Simulation summary

NaBrF$_2$ (space group P6$_3$/mmc, no. 194) (uniaxially strained by -1% along [0001]) was studied in LDA, where its V/N equals 17 Å³/atom.
Within PBEsol, B$_4$N$_2$PAs (space group R3m, no. 160) is found to have a V/N of 9 Å³/atom.
Within HSE03, TiNbSiGe (space group Pmm2) (remark: doubtful) is found to have a V/N of 16 Å³/atom.
SnGeSSe (space group Pmmn, no. 59) (at a pressure of 1 GPa) was studied in PBEsol, where its V/N equals 22 Å³/atom.
zirconium tantalum carbide (ZrTa$_2$C$_3$) (space group Immm, no. 71) was studied in LDA, where its V/N equals 11 Å³/atom.
Within PBEsol, Ta$_5$Au intermetallic (space group Cmmm, no. 65) is found to have a V/N of 17 Å³/atom.
BaAg2VS4 (space group I222) was studied in PBEsol, where its V/N equals 22 Å³/atom.
V$_6$RuPd intermetallic (space group Pm$\bar{3}$, no. 200) was studied in LDA, where its V/N equals 13 Å³/atom.
10H-SiC (space group P3m1, no. 156) was studied in r2SCAN+D4, where its V/N equals 10 Å³/atom. Measurements on SiC (P3m1) find a volume of 10.34 Å³/atom (diffraction).
Within HSE03, Sr2CuPdAl6 (space group Amm2) is found to have a V/N of 21 Å³/atom.
Within r2SCAN+rVV10, vanadium molybdenum chromium oxide (VMo$_2$CrO$_6$) (space group R3, no. 146) (at a pressure of 6 GPa) is found to have a V/N of 10 Å³/atom.
C (space group Fd-3m) (+2.4% biaxial strain in the (110) plane) was studied in r2SCAN, where its V/N equals 6 Å³/atom. Experiment gives unstrained C (Fd-3m) a volume of 5.67 Å³/atom (293 K, diffraction).
Within HISS, SrMgZnGa$_2$ intermetallic (space group I$\bar{4}$m2, no. 119) is found to have a V/N of 22 Å³/atom.
Within r2SCAN-L, RbAlC$_2$O$_6$ (space group R$\bar{3}$, no. 148) is found to have a V/N of 12 Å³/atom.
PtGa (space group Pm-3m) was studied in r2SCAN, where its V/N equals 15 Å³/atom.
Within vdW-DF2, lanthanum rhodium copper carbide (La$_2$RhCuC) (space group P4/mmm, no. 123) is found to have a V/N of 24 Å³/atom.